In the lab, CsDyCdSe3 (Cmcm) shows a volume of 31.00 Å³/atom (153 K, diffraction). According to RPBE, CsDyCdSe3 (Cmcm) has a volume of 35.1 Å³ per atom.